Computed values

AsRbSr [P4/nmm] by HSE06 -> computed least direct gap 1.62 eV, computed band gap with spin-orbit coupling 1.45 eV
F7KSc2 [Cmmm] by HSE06 -> computed least direct gap 8.39 eV
KSbSe2 [C2/c] by HSE06 -> computed least direct gap 1.87 eV
scheelite-type calcium molybdate [I4_1/a] by HSE06 -> computed least direct gap 4.88 eV [experiment: band gap 4.5 eV (tetragonal scheelite, single crystal, optical absorption)]
potassium hexafluoronickelate(IV) [Fm-3m] by HSE06 -> computed least direct gap 4.59 eV
C2K2O6Zn [R-3m] by HSE06 -> computed least direct gap 5.05 eV
NaSbSe2 [R-3m] by HSE06 -> computed least direct gap 1.38 eV [experiment: NaSbSe2 (Fm-3m): band gap 1.3 eV (298 K, approximate)]
cesium hexafluorohafnate [P-3m1] by HSE06 -> computed least direct gap 9.68 eV